First-principles data

SiC3 in No. 115, +4.5% (001) biaxial strain by PBEsol -> εzz (z normal to the (001) plane) -1.932 %
Co18Mn3Ho5B4 in No. 191 by PBE -> unit-cell parameter a 4.985 Å, c lattice constant 17.57 Å
AlScYN3 in No. 44, under uniaxial strain of +3.6% in the [001] direction by r²SCAN -> unit-cell parameter a 3.146 Å, cell length b 4.598 Å, c lattice constant 9.842 Å, crystal density 4.732 g/cc, average distance from each atom to its closest neighbor 2.176 Å, d_min(Y–first shell) 2.301 Å
TaSi in No. 65 by LDA -> minimum optical phonon frequency ω_min at the Γ point (imaginary modes negative) -96.72 cm⁻¹
GaAl3Sb2As2 in No. 35, +1.2% (001) biaxial strain by PET-OMAD-S (machine-learned potential) -> energy difference ΔE with respect to the unstrained lattice 2.010 meV/atom, average in-plane normal stress (+ tensile, − compressive) 1.010 GPa
HgPSe3 in C2/m by PBE+D3(BJ) -> volume 25.1 Å^3/atom; vs measured: HgPSe3 (C2/c): volume = 25.06 Å³/atom (diffraction)
rhombohedral Bi in No. 166 by PBE -> volume 36.8 Å^3/atom; vs measured: volume = 35.39 Å³/atom (diffraction)
wurtz-stannite SnCdLi2S4, ε_biax = +3% in the (010) plane, all other strains zero by SevenNet-0 (machine-learned potential) -> energy difference ΔE with respect to the unstrained lattice 10.29 meV/atom, average in-plane normal stress (+ tensile, − compressive) 2.229 GPa
CrLiS2 in No. 12, ε_biax = +1.6% in the (001) plane, all other strains zero by r²SCAN -> net magnetization 0.00 μB/atom
beta-Ge3N4, -1% (0001) biaxial strain by PBE -> unit-cell parameter a 8.075 Å, c lattice constant 3.139 Å, crystal density 5.132 g/cc, average distance from each atom to its closest neighbor 1.851 Å, d_min(Ge–first shell) 1.846 Å, distance from Ge to its farthest first-shell neighbor 1.860 Å; vs measured: unstrained Ge3N4 (P63/m): a = 8.038, c = 3.074 Å (powder); unstrained Ge3N4 (hexagonal): density = 5.25 g/cm³ (powder, 298 K)
Ga5As4Sb in Cm by PBEsol -> volume 24.1 Å^3/atom
TiPbAg2O4 in No. 164, 4 GPa by MACE-MPA-0 (machine-learned potential) -> volume 14.6 Å^3/atom
w-BN, -3% (10-10) biaxial strain by non-SCC DFTB (tight binding) (remark: without LO-TO splitting) -> maximum zone-center phonon frequency (no LO-TO splitting) 1042 cm⁻¹; vs measured: unstrained BN (hexagonal, AA' stacking, P63/mmc): highest zone-centre phonon = 1366 cm⁻¹ (Raman spectroscopy)
Al3Ga3N4As2 in Amm2 by optB88-vdW (remark: doubtful: it includes the strain energy of another functional's geometry) -> ΔEf -0.43 eV/atom
YLaGeI2, nanosheet, under an in-plane biaxial strain of -0.75% by LDA (VWN) (remark: doubtful: the gap is so narrow that the bands may be inverted) -> conduction-band effective mass 0.22 m_0
defect chalcopyrite Ga2CdSe4 by PBE+D3(BJ) -> conduction-band effective mass 0.14 m_0; vs measured: electron mass = 0.14 m_e (single crystal, 13 K, analysis of measured exciton spectra)
V2HfN3 in No. 139 by r²SCAN -> density of states N(E) averaged over approximately EF ± 0.2 eV 0.574 states/eV per atom
InCo2ZrSc in No. 65, 5 GPa by PBEsol -> density of states N(E) averaged over approximately EF ± 0.2 eV 0.957 states/eV per atom
Al12MoWTi2 in No. 123 by EAM (force field) (remark: doubtful: it relaxed to a cell whose proportions differ from the given one's by over 8%) -> single-crystal elastic constant C44 28.92 GPa, Hill-averaged Poisson ratio 0.341, longitudinal acoustic velocity (polycrystalline average) 4.706 km s⁻¹, transverse wave speed cT in a polycrystalline solid 2.312 km s⁻¹, θD from the mean sound velocity 301.1 K
α-Li3N, ε_biax = +1% in the (0001) plane, all other strains zero by AM05 (remark: without LO-TO splitting) -> maximum zone-center phonon frequency (no LO-TO splitting) 687 cm⁻¹
Al3Ga3PSb5 in No. 156 by LDA -> ΔEf -0.14 eV/atom
ZnSiN2 in No. 156 by PBEsol -> volume 10.5 Å^3/atom
InSb in No. 59, under uniaxial strain of -2.25% in the [100] direction by PBE -> computed Eg 0.00 eV; vs measured: unstrained InSb (F-43m): band gap = 0.17 eV (298 K, direct)
ordered Ta0.5Nb0.5Co3 in No. 187, -2.4% (0001) biaxial strain by PET-MAD-S 1.6 (machine-learned potential) -> energy difference ΔE with respect to the unstrained lattice 21.67 meV/atom, average in-plane normal stress (+ tensile, − compressive) -13.10 GPa
ordered ZnSe0.5S0.5 in No. 156, under uniaxial strain of +1% in the [11-20] direction by PBEsol -> unit-cell parameter a 3.877 Å, c lattice constant 12.72 Å, crystal density 4.815 g/cc, average distance from each atom to its closest neighbor 2.360 Å, d_min(Zn–first shell) 2.320 Å, distance from Zn to its farthest first-shell neighbor 2.446 Å
LiNbO3-type TiMgO3 in No. 161 by rigid-ion Morse (force field) -> GH 103.7 GPa, aggregate Young's modulus Y (VRH) 264.3 GPa, single-crystal elastic constant C11 344.7 GPa, single-crystal elastic constant C12 127.0 GPa, single-crystal elastic constant C13 119.3 GPa, single-crystal elastic constant C33 333.1 GPa
Na2ZnBr4 in Pnma, -2.25% biaxial strain in the (001) plane by r²SCAN -> computed direct gap Eg,dir 4.451 eV
ordered ZnSe0.5Te0.5 in No. 115 by Stillinger-Weber (force field) -> minimum optical phonon frequency ω_min at the Γ point (imaginary modes negative) 107.7 cm⁻¹
SiGe in P63/mmc by GFN1-xTB (tight binding) -> density of states N(E) averaged over approximately EF ± 0.2 eV 0.494 states/eV per atom, average band velocity magnitude at EF 6.309 10⁵ m/s, total energy with respect to the Pmma structure 384.7 meV/atom
Ni2AgF7 in No. 15 by PBE+U -> volume 12.6 Å^3/atom
AuNbSr2O6 in No. 225 by MACE-MPA-0 (machine-learned potential) -> ΔEf -2.17 eV/atom
InTe, sheet by LDA (remark: doubtful) -> conduction-band effective mass 0.13 m_0